Simulation summary

compound & space group & system & theory & remark & calculated smallest direct gap [eV] & measured \\
\hline
Rb$_2$YScSe$_4$ (rubidium yttrium scandium selenide) & #10 & -1.2% uniaxial strain along [001] & GW (G0W0@PBEsol) & - & 3.065 & - \\
RbAgBr$_2$ (rubidium silver bromide) & #166 & - & evGW0@r2SCAN & - & 4.597 & - \\
K$_4$IClBr$_2$ & #82 & +0.75% biaxial strain in the (001) plane & evGW0@r2SCAN & - & 7.179 & - \\
CdI2-type HfSe$_2$ & - & at 3 GPa & HSE06+D3(BJ) & - & 1.786 & HfSe2 (1T, P-3m1) at ambient pressure: smallest direct gap 2.02 eV (reflectivity) \\
GeS$_2$ & #33 & - & DSH & - & 4.207 & - \\
BeTe (beryllium telluride) & #136 & - & r2SCAN+D4 & - & 2.553 & BeTe (zinc blende, F-43m): smallest direct gap 4.1 eV (300 K, optical reflection) \\
NOF & #19 & at 1.5 GPa & DD-r2SCANH & doubtful: the cells may differ in a second way, such as a distortion that only some of them made, so their differences needn't come from the stated change & 6.130 & - \\
MgCdZnO$_3$ (magnesium cadmium zinc oxide) & #156 & - & HSE06 & - & 2.002 & - \\